Simulation summary

pyrite-type SnO2
functional: r²SCAN
remark: without LO-TO splitting
highest zone-center phonon: 656 cm⁻¹
expt.: SnO2 (rutile, P42/mnm): highest zone-centre phonon = 779.5 cm⁻¹ (powder, 80 K, Raman spectroscopy)

ScNaGe2O6 (C2/c)
functional: r²SCAN
remark: without LO-TO splitting
highest zone-center phonon: 911 cm⁻¹

half-Heusler RhZrSb
functional: r²SCAN
remark: without LO-TO splitting
highest zone-center phonon: 207 cm⁻¹

wurtz-stannite GaCd2AgS4
functional: r²SCAN
remark: without LO-TO splitting
highest zone-center phonon: 348 cm⁻¹

BaAs2F12 (P1)
functional: r2SCAN+rVV10
remark: without LO-TO splitting
highest zone-center phonon: 778 cm⁻¹

Pt3CaO6 (Cmmm)
functional: r²SCAN
remark: without LO-TO splitting
highest zone-center phonon: 680 cm⁻¹

CoNa2S2 (Ibam)
functional: r²SCAN
remark: without LO-TO splitting
highest zone-center phonon: 326 cm⁻¹

Nb3BiO9 (P21/m)
functional: r²SCAN
remark: has imaginary modes; without LO-TO splitting
highest zone-center phonon: 925 cm⁻¹

Al2Ca2SiO7 (P21)
functional: r²SCAN
remark: without LO-TO splitting
highest zone-center phonon: 1014 cm⁻¹

Ca2SeS (R-3m)
functional: r²SCAN
remark: without LO-TO splitting
highest zone-center phonon: 267 cm⁻¹

La6TaO12 (R-3)
functional: r²SCAN
remark: without LO-TO splitting
highest zone-center phonon: 696 cm⁻¹

α-MnTe (P63/mmc)
functional: PBEsol+U
remark: without LO-TO splitting
highest zone-center phonon: 191 cm⁻¹
expt.: MnTe (F-43m): highest zone-centre phonon = 190 cm⁻¹ (film, 17 K, Raman scattering)